Computed values

CuBe2AlTe4 [I-42m] (temperature: 300) was studied in r²SCAN+rVV10, where its κL,c(300 K) from DFT (r2SCAN) + phonon BTE equals 17.80 W/mK.

Within r²SCAN+rVV10, Hg3ZnS4 [I-42m] (temperature: 300) is found to have a κL,c(300 K) from DFT (r2SCAN) + phonon BTE of 0.40 W/mK.

Within r²SCAN+D4, tungsten sulfoselenide [P-3m1] (temperature: 300) is found to have a κL,c(300 K) from DFT (r2SCAN) + phonon BTE of 0.58 W/mK.

Within DFT-r2SCAN, α-CsSb [P212121] (temperature: 300) is found to have a κL,c(300 K) from DFT (r2SCAN) + phonon BTE of 0.20 W/mK.

Mg3 Mo1 N4 [I-42m] (temperature: 300) was studied in DFT-r2SCAN, where its κL,c(300 K) from DFT (r2SCAN) + phonon BTE equals 40.93 W/mK and its lattice thermal conductivity enhancement on isotopic purification at 300 K (r2SCAN) equals 9.2 %.

Within r²SCAN+rVV10, S1 Te5 [C2] (temperature: 300) is found to have a κL,c(300 K) from DFT (r2SCAN) + phonon BTE of 1.81 W/mK.

When Al0.5Ga0.5As (alloy, F-43m) is measured, the thermal conductivity is 11 W/(m K) (alloy). chalcopyrite GaAlAs2 [I-42d] (temperature: 300) was studied in DFT-r2SCAN, where its κL,c(300 K) from DFT (r2SCAN) + phonon BTE equals 39.08 W/mK.

Within r²SCAN+rVV10, Cs1 Na2 Sb3 Sn3 [P3m1] (temperature: 300) is found to have a κL,c(300 K) from DFT (r2SCAN) + phonon BTE of 0.57 W/mK.

Within DFT-r2SCAN, Bi1 Cs1 K1 Li1 O3 [P21/m] (temperature: 300) is found to have a κL,c(300 K) from DFT (r2SCAN) + phonon BTE of 0.94 W/mK.

As1 B2 P1 [P-4m2] (temperature: 300) was studied in DFT-r2SCAN, where its κL,c(300 K) from DFT (r2SCAN) + phonon BTE equals 344.43 W/mK.

K1 Li1 Na1 P7 [P-1] (temperature: 300) was studied in DFT-r2SCAN, where its κL,c(300 K) from DFT (r2SCAN) + phonon BTE equals 0.82 W/mK.

Within DFT-r2SCAN, Al3 Ga1 O6 [R3] (temperature: 300, grain: 20) is found to have a κL,c(300 K) from DFT (r2SCAN) + phonon BTE of 19.60 W/mK.

Lu3Al(TeO6)(BO3)2 [R3] (temperature: 300) was studied in DFT-r2SCAN, where its κL,c(300 K) from DFT (r2SCAN) + phonon BTE equals 6.63 W/mK.

Cs1 Ga1 Ge28 P4 [F-43m] (temperature: 300) was studied in DFT-r2SCAN, where its κL,c(300 K) from DFT (r2SCAN) + phonon BTE equals 6.11 W/mK.

Au3 Ta1 Te4 [P-43m] (temperature: 300) was studied in r²SCAN+rVV10, where its κL,c(300 K) from DFT (r2SCAN) + phonon BTE equals 1.81 W/mK.

Within DFT-r2SCAN, C4 Ge1 Si3 [Pmn21] (temperature: 300) is found to have a κL,c(300 K) from DFT (r2SCAN) + phonon BTE of 206.96 W/mK.

rock-salt MgS [Fm-3m] (temperature: 300) was studied in DFT-r2SCAN, where its κL,c(300 K) from DFT (r2SCAN) + phonon BTE equals 16.96 W/mK.

Within DFT-r2SCAN, C6 Cs3 K3 Pd2 Pt1 [C2] (temperature: 300) is found to have a κL,c(300 K) from DFT (r2SCAN) + phonon BTE of 0.69 W/mK.

Ba1 Cd1 Hg1 Sb2 [Pnma] (temperature: 300) was studied in r²SCAN+rVV10, where its κL,c(300 K) from DFT (r2SCAN) + phonon BTE equals 0.52 W/mK.

zirconium germanate [I41/amd] (temperature: 300) was studied in DFT-r2SCAN, where its κL,c(300 K) from DFT (r2SCAN) + phonon BTE equals 15.57 W/mK.

Within r²SCAN+rVV10, Al3 Ga1 Sb4 [I-42m] (temperature: 300) is found to have a κL,c(300 K) from DFT (r2SCAN) + phonon BTE of 39.33 W/mK.

Within DFT-r2SCAN, Al2 Sb4 Sn1 Zn1 [I-42m] (temperature: 300) is found to have a κL,c(300 K) from DFT (r2SCAN) + phonon BTE of 19.21 W/mK.

Experimentally, LuAlO3 (Pnma) has a thermal conductivity of 11 W/(m K) (perovskite, 298 K, undoped, average of literature values). Within DFT-r2SCAN, LuAP perovskite (temperature: 300) is found to have a κL,c(300 K) from DFT (r2SCAN) + phonon BTE of 11.56 W/mK.

Within r²SCAN+rVV10, As1 Au2 Sb1 Te2 [Cc] (temperature: 300) is found to have a κL,c(300 K) from DFT (r2SCAN) + phonon BTE of 3.20 W/mK.

In experiments on CdSe (hexagonal, P63mc), the thermal conductivity is 6.9 W/(m K) (single crystal, along c). Within r²SCAN+rVV10, cubic cadmium selenide [F-43m] (temperature: 300) is found to have a κL,c(300 K) from DFT (r2SCAN) + phonon BTE of 7.03 W/mK.

Within r²SCAN+rVV10, InIrS3 [R-3] (temperature: 300) is found to have a κL,c(300 K) from DFT (r2SCAN) + phonon BTE of 5.94 W/mK.

Within r²SCAN+rVV10, Al1 Na1 Sb4 [Pnma] (temperature: 300) is found to have a κL,c(300 K) from DFT (r2SCAN) + phonon BTE of 0.49 W/mK.

Cs4Si4Te3Se7 [P213] (temperature: 300) was studied in r²SCAN+rVV10, where its κL,c(300 K) from DFT (r2SCAN) + phonon BTE equals 0.19 W/mK.

Within DFT-r2SCAN, Al2 F3 H3 [P1] (temperature: 300) is found to have a κL,c(300 K) from DFT (r2SCAN) + phonon BTE of 20.68 W/mK.

Al1 Co1 O3 [R-3] (temperature: 300) was studied in DFT-r2SCAN, where its κL,c(300 K) from DFT (r2SCAN) + phonon BTE equals 41.58 W/mK.

Experimentally, ScBO3 (R-3c) has a thermal conductivity of 23 W/(m K) (along c, 300 K, absolute steady-state longitudinal heat flow). calcite-type scandium borate [R-3c] (temperature: 300) was studied in DFT-r2SCAN, where its κL,c(300 K) from DFT (r2SCAN) + phonon BTE equals 17.17 W/mK and its phonon thermal conductivity divided by linear expansion coefficient at 300 K from r2SCAN equals 3.62 MW/m.

In3 N1 O3 [R-3m] (temperature: 300) was studied in DFT-r2SCAN, where its κL,c(300 K) from DFT (r2SCAN) + phonon BTE equals 20.56 W/mK.